{"formula": "TaNbGaC", "sg": "P6₃mc", "xc": "r²SCAN", "average interband ε₂ between 800 and 2500 nm": 24}
{"formula": "Rb3CeU2Se6", "sg": "C2/m", "xc": "r²SCAN+rVV10", "effective density of states for holes at T = 300 K [cm⁻³]": 3.7e+20, "spacing between the uppermost valence band and the next one of like spin [eV]": 0.00, "energy separation between the spin-up and spin-down valence-band maxima [eV]": 2.19}
{"formula": "U₃Pd₂₀Si₆", "sg": "Fm-3m", "xc": "r²SCAN", "maximum spin moment within an atomic sphere [μ_B]": 2.34, "measured": "ordered moment 1.83 μB (for U, on the 8c site, which has the larger moment, at 6 K, by neutron diffraction, on a single crystal)"}
{"formula": "Na₄Ni₃MnO₈", "sg": "C2/m", "xc": "r²SCAN+U", "enthalpy of formation [eV atom⁻¹]": -1.57}
{"formula": "La₆GaAl₂", "sg": "Immm", "xc": "r²SCAN", "ω_p [eV]": 1.65, "Fermi-surface rms average of v_F [×10⁵ m/s]": 1.70, "ρλ [×10⁻¹⁶ Ω m²]": 33.7, "minimum plasma frequency [eV]": 1.42, "maximum plasma energy ħω_p [eV]": 1.78, "product of resistivity and electron mean free path along the most favourable axis [×10⁻¹⁶ Ω m²]": 30.3}
{"formula": "AgAl₆", "sg": "R-3m", "xc": "r²SCAN", "D(E_F) [per eV per atom]": 0.31}
{"formula": "InHf₅S₈", "sg": "C2/m", "xc": "r²SCAN", "In 5s partial density of states at the Fermi level per eV per In atom": 0.033, "In 5p partial density of states at the Fermi level per eV per In atom": 0.44, "Hf 5d partial density of states at the Fermi level per eV per Hf atom": 1.06, "S 3p partial density of states at the Fermi level per eV per S atom": 0.11}
{"formula": "ZrVBr₆", "sg": "P-31m", "xc": "r²SCAN+U+rVV10", "spacing between the uppermost valence band and the next one of like spin [eV]": 0.00}
{"formula": "Hf₂ZrNiPd₃As₄", "sg": "Pm", "xc": "r²SCAN", "palladium 4d occupation number per atom": 9.2, "palladium 4d band centre (filled states only, Fermi level at zero) [eV]": -3.79, "arsenic 4s occupation number per atom": 1.5, "arsenic 4s band centre (filled states only, Fermi level at zero) [eV]": -12.17, "arsenic 4p occupation number per atom": 3.7, "arsenic 4p band centre (filled states only, Fermi level at zero) [eV]": -4.26}
{"formula": "Sc₃Co", "sg": "Immm", "xc": "r²SCAN", "ħω_p (intraband, unscreened) [eV]": 3.60, "smallest eigenvalue of the unscreened plasma frequency tensor [eV]": 3.08, "position of the lowest plasmon resonance [eV]": 7.92, "solar-weighted absorptance of an optically thick sample [%]": 48, "T_lum (film thickness 10 nm) [%]": 27, "width of the hyperbolic frequency range [eV]": 0.00}
{"formula": "CaCo4Si6", "sg": "I-42m", "xc": "r²SCAN", "ħω_p (intraband, unscreened) [eV]": 2.72, "smallest eigenvalue of the unscreened plasma frequency tensor [eV]": 1.69, "position of the lowest plasmon resonance [eV]": 19.39, "solar-weighted absorptance of an optically thick sample [%]": 55, "T_lum (film thickness 10 nm) [%]": 23, "width of the hyperbolic frequency range [eV]": 0.00}
{"formula": "CaMnRhGe₂", "sg": "I-4m2", "xc": "r²SCAN", "ω_p [eV]": 2.61, "Fermi-surface rms average of v_F [×10⁵ m/s]": 3.21, "ρλ [×10⁻¹⁶ Ω m²]": 24.6, "minimum plasma frequency [eV]": 2.19, "maximum plasma energy ħω_p [eV]": 2.80, "product of resistivity and electron mean free path along the most favourable axis [×10⁻¹⁶ Ω m²]": 21.2}
{"formula": "GeSbCl", "sg": "P2/m", "xc": "r²SCAN + SOC", "spin splitting of the valence band [meV]": 0.00, "spin-splitting parameter α of the valence band [eV Å]": 0.00, "spin splitting Δ_CB [meV]": 0.00, "SOC-induced spin-splitting parameter α (conduction band) [eV Å]": 0.00}
{"formula": "TaNbVRu", "sg": "F-43m", "xc": "r²SCAN", "real part of the dielectric constant at a wavelength of 633 nm": 0.64, "imaginary part of the dielectric constant at a wavelength of 633 nm": 42}
{"formula": "matlockite-type BaClF", "sg": "P4/nmm", "xc": "r²SCAN", "E_hull [meV per atom]": 0.0, "cohesion energy [eV atom⁻¹]": 5.04, "volumetric mass density [g/cm3]": 4.53, "measured": "density 4.51 g/cm³ (tetragonal, 291 K)"}
{"formula": "Y₂IrPtGa₄", "sg": "Amm2", "xc": "r²SCAN", "remark": "metallic, and in good metals electrons carry most of the heat", "B/G ratio": 2.26, "longitudinal sound velocity v_L [km s⁻¹]": 4.31, "shear wave velocity [km s⁻¹]": 2.27, "average speed of sound [km s⁻¹]": 2.54, "Debye temperature θ_D [K]": 287, "minimum lattice contribution to the thermal conductivity [W/m·K]": 0.71}